[DFT-PBEsol] monoclinic NbAlO4 [C2/m], [100] axis strained uniaxially by -2.4%: lattice parameter along the a axis = 11.86 angstrom, b = 3.795 angstrom, lattice parameter c = 6.493 angstrom, ρ = 4.378 g/cm^3, mean nearest-neighbour distance = 1.847 angstrom, d_min(Nb–first shell) = 1.795 angstrom; vs lab value: NbAlO4 (C2/m): a = 12.156, b = 3.735, c = 6.489 Å (X-ray powder diffraction, on the paper's own axes)